Computed values

Task: estimate the r2SCAN meta-GGA result for NiAs-type manganese bismuth.
Answer: largest atomic moment 4.13 μB, magnetisation 0.95 T, size of the spin polarisation at Fermi level 24 % and lead of parallel spins over the best other order 98 meV per magnetic atom
In experiments on it, the ordered moment is 3.5 μB (single crystal, for Mn, 300 K, single-crystal neutron diffraction) and the saturation magnetisation is 0.78 T (298 K).

Task: estimate the r2SCAN+U result for In3Ga4V9O24 (P-3m1) (remark: the magnetic order is undecided).
Answer: largest atomic moment 1.50 μB, magnetisation 0.00 T and lead of parallel spins over the best other order -39.2 meV per magnetic atom

Q: What does r2SCAN meta-GGA give for Ca2NiN2 (I4/mmm)?
A: The largest atomic moment is 1.09 μB, the magnetisation is 0.00 T and the lead of parallel spins over the best other order is -61.5 meV per magnetic atom.

Q: What does r2SCAN meta-GGA give for Ca₃LaFe₄Si₄ (P4mm)?
A: The largest atomic moment is 2.53 μB, the magnetisation is 0.00 T, the size of the spin polarisation at Fermi level is 0.00 % and the lead of parallel spins over the best other order is -114 meV per magnetic atom.

Q: What does r2SCAN meta-GGA give for Ti₃Nb₂Mn₅ (R-3m)?
A: The largest atomic moment is 1.11 μB, the magnetisation is 0.17 T and the size of the spin polarisation at Fermi level is 67 %.

Task: estimate the r2SCAN+U+rVV10 result for FePdSbO₅ (Imma).
Answer: largest atomic moment 3.84 μB, magnetisation 0.00 T and lead of parallel spins over the best other order -11 meV per magnetic atom

Task: estimate the r2SCAN meta-GGA result for WRe₂Fe₈Be₄Si (P4/mmm).
Answer: largest atomic moment 2.14 μB, magnetisation 0.00 T, size of the spin polarisation at Fermi level 0.00 % and lead of parallel spins over the best other order -34 meV per magnetic atom

Q: What does r2SCAN meta-GGA give for Co₂Rh₃Be₂Al₂ (I4/mmm)?
A: The largest atomic moment is 1.95 μB, the magnetisation is 0.00 T, the size of the spin polarisation at Fermi level is 0.00 % and the lead of parallel spins over the best other order is -4.2 meV per magnetic atom.